Calculated properties

Task: estimate the r²SCAN result for NbTaP2 (space group P-6m2).
Answer: V/N 15.9 Å3/atom

Task: estimate the GGA-PBEsol result for Al2PtRh (space group P4/mmm).
Answer: N(E) within ~0.2 eV of E_F 0.400 states/eV per atom and mean magnitude of the group velocity on the Fermi surface 5.910 10⁵ m/s

Q: What does LDA give for Ti2ZrHf2N5 (space group R3m) (-0.75% biaxial strain parallel to (0001))?
A: The strain component in the direction normal to (0001) is 0.627 %.

Task: estimate the MACE-MPA-0 (machine-learned potential) result for TiSiC2 (space group P-4m2).
Answer: V/N 11.6 Å3/atom

Task: estimate the r²SCAN result for wurtzite BiGa (under an applied pressure of 2 GPa).
Answer: V/N 30.7 Å3/atom

Measurements on AlP (F-43m) find a band gap of 2.42 eV (cubic).
Q: What does PBEsol+D3(BJ) give for cubic AlP?
A: The calculated band-gap energy is 1.40 eV.

In experiments on AlAs (F-43m), the volume is 22.67 Å³/atom (diffraction).
Q: What does LDA give for WZ AlAs?
A: The V/N is 22.4 Å3/atom.

Q: What does r²SCAN give for L12 AuAg3 (remark: doubtful)?
A: The mean magnitude of the group velocity on the Fermi surface is 11.03 10⁵ m/s.

Q: What does GGA-PBEsol give for Mn2CaBaO6 (space group P4/mmm) (remark: not the ground state)?
A: The Fermi-level density of states is 0.255 states/eV per atom, the spin polarization near the Fermi level is 99.54 % and the maximum site-projected spin moment is 2.654 μB.

Q: What does PBE+D3(BJ) give for BiSb3SeTe5 (space group Cm) (ε_biax = +2.4% in the (010) plane, all other strains zero)?
A: The E_strained − E_unstrained is 9.001 meV per atom and the mean biaxial stress (tension positive) is 1.753 GPa.

Task: estimate the HSE06@PBE result for Mo4S5Se3 (space group Pm).
Answer: calculated E_g (direct) 1.666 eV

Task: estimate the PET-OMat-S (machine-learned potential) result for Pt2Co3AgAl6 (space group P-3m1).
Answer: elastic constant C44 39.09 GPa, Hill-averaged Poisson ratio 0.373, longitudinal sound velocity v_l (polycrystalline) 4.944 km s⁻¹, aggregate shear-wave velocity V_S 2.224 km s⁻¹ and θ_D from the mean sound velocity 313.7 K

Task: estimate the GGA-PBE result for TaNb2MoC3 (space group R3m).
Answer: V/N 12.2 Å3/atom

Task: estimate the LDA result for TaVSiN (space group R3m) (under an applied pressure of 1.5 GPa).
Answer: N(E) within ~0.2 eV of E_F 0.889 states/eV per atom and mean magnitude of the group velocity on the Fermi surface 3.070 10⁵ m/s

Q: What does rev-vdW-DF2 give for GeBi3SbTe7 (space group P3m1) (ε_biax = -4.5% in the (0001) plane, all other strains zero)?
A: The E_strained − E_unstrained is 43.92 meV per atom and the mean biaxial stress (tension positive) is -5.218 GPa.

Q: What does GGA-PBEsol give for MgZn6O7 (space group C2/m) (+2.4% uniaxial strain along [010])?
A: The effective mass of electrons is 0.20 m0.

Task: estimate the PET-OMAD-S (machine-learned potential) result for MoO3-II (remark: doubtful: it includes the strain energy of another functional's geometry).
Answer: total-energy difference E − E_P21/c 42.86 meV per atom

Task: estimate the PET-OMat-S (machine-learned potential) result for CdGe2SiS5 (space group Cm).
Answer: softest optical mode frequency at q = 0 (negative if unstable) -291.2 cm^-1

Task: estimate the HSE06@PBE result for Al2TaNbO8 (space group Cm) (-0.75% biaxial strain in the (001) plane).
Answer: calculated E_g (direct) 5.888 eV

Task: estimate the GGA-PBE result for Bi2Sn2Ni3 (space group Cm) (remark: without LO-TO splitting).
Answer: maximum zone-center phonon frequency (no LO-TO splitting) 209 cm^-1

Q: What does GGA-PBEsol give for Cs2YAsSe (space group P-6m2) (+2.4% uniaxial strain along [11-20])?
A: The softest optical mode frequency at q = 0 (negative if unstable) is -49.88 cm^-1.

Q: What does r²SCAN give for NbTaN2 (space group Amm2) (+1% [100] uniaxial strain)?
A: The V/N is 10.7 Å3/atom.

Q: What does HSE06@PBE give for a two-dimensional (2D) nanosheet of BiSbGa2Te6 (+6% in-plane biaxial strain) (remark: doubtful)?
A: The ionisation energy is 5.56 eV.

Experimentally, Ge3N4 (Fd-3m) has a highest zone-centre phonon of 854 cm⁻¹ (polycrystal, Raman).
Q: What does GGA-PBEsol give for Ge3N4 (space group I-43d) (remark: without LO-TO splitting)?
A: The maximum zone-center phonon frequency (no LO-TO splitting) is 823 cm^-1.